Calculations on CaH3Ni [Pm-3m] with r2SCAN meta-GGA yield a net magnetic moment μ of 0.00 μB/atom.
Calculations on Zn3BeTe4 [P-43m] with r²SCAN+rVV10 yield a formation energy from the elements of -0.50 eV/atom.
Calculations on YAgCdP2 [P3m1] with BEEF-vdW yield a cell volume per atom of 21.4 Å^3/atom.
With r2SCAN meta-GGA, we obtain for double perovskite Ba2BiO6Y [Fm-3m] a net magnetic moment μ of 0.00 μB/atom.
Calculations on orthorhombic platinum silicide with r2SCAN meta-GGA yield a cell volume per atom of 15.1 Å^3/atom. In the lab, PtSi (Pnma) shows a volume of 14.95 Å³/atom (diffraction).
Calculations on K2GeF6 [P-3m1] with r2SCAN meta-GGA yield a cell volume per atom of 14.0 Å^3/atom. In the lab, K2GeF6 (P-3m1) shows a volume of 14.13 Å³/atom (diffraction).
With HSE06 hybrid DFT, we obtain for lithium metaplumbate [C2/c] a cell volume per atom of 10.6 Å^3/atom.
With phonons alone in PBEsol, at 300 K, we obtain for CuZn3 [P6_3/mmc] an electronic mean free path ℓ at T = 300 K of 23.5 nm.